Calculated properties

Formula	Space group	System	measured	Method	Average volume per atom [Å³/atom]
SrMn5O6	C2	-	-	r2SCAN+U	14.2
Li₂ZnB₂O₅	Cm, #8	-	-	r²SCAN	9.4
La₂In₃Sn₃	Pmmm, #47	-	-	GGA-PBE	27.7
Cs2TcBr6	Fm-3m	-	-	r2SCAN+rVV10	33.4
WAlGe	I4mm, #107	-	-	GGA-PBE	15.3
L21 Fe₂HfSi	-	-	-	r²SCAN	12.5
CsAlTiO4	C2/m	-	-	GGA-PBEsol	18.4
NaCuI2	I-42d	-	-	r²SCAN	34.5
barium calcium tungsten oxide (Ba₂CaWO₆)	I4/m, #87	-	volume = 14.81 Å³/atom (diffraction)	r²SCAN	14.8
Pd5Cl14	C2/m	-	-	r2SCAN+rVV10	22.9
SrIr2Sb2	I4/mmm	-	-	r²SCAN	23.6
Zr₃Ni₂PtGa₃	P-62m, #189	-	-	r²SCAN	16.3
CsBaNbO₄	Cmcm, #63	-	-	GGA-PBE	21.9
CaHfF6	P-31c	-	-	r²SCAN	16.9
NdSnSb2	Cmcm	no spin	-	r2SCAN+rVV10	31.0
K₆AsI₃	P2₁/c, #14	-	-	GGA-PBE	50.6
CoVO3	Cc	-	-	r2SCAN+U	9.9
Ba₃FeRuO₇	I4mm, #107	-	-	r²SCAN	14.5
PbCdOCl2	P21/m	-	-	r²SCAN	24.7
CePt₂Sn₂	P4/nmm, #129	-	volume = 21.79 Å³/atom (diffraction)	r²SCAN	22.5
Co₂NiPd	P4₂/mmc, #131	-	-	r²SCAN	11.9
ZrTiGa	P6₃/mmc, #194	-	-	GGA-PBE	18.4
ordered In₀.₅Al₀.₅P	Pmc2₁, #26	-	-	HSEsol	22.5
TlBa₂O₃F	P4/nmm, #129	-	-	r²SCAN	18.4
CsRb2MnO4	I-42m	-	-	r2SCAN+U	21.5
CaGeSi	Cmcm, #63	-	-	GGA-PBE	23.0
In₂WO₆	P4₂/mnm, #136	-	-	r²SCAN	12.3
LiV₃O₆(TeO₃)₂	P-1, #2	-	volume = 12.83 Å³/atom (120 K, diffraction)	r²SCAN	12.7
elemental iodine (I)	P4₁2₁2, #92	-	I (Cmce): volume = 41.15 Å³/atom (100 K, diffraction)	GGA-PBE	48.1
Na₄ClF₅	R-3m, #166	-	-	r2SCAN+rVV10	13.4
AgFeBr₄	P-42c, #112	-	-	r2SCAN+U+rVV10	31.3
Cs3Si2Cl11	P-42m	-	-	r2SCAN+rVV10	32.6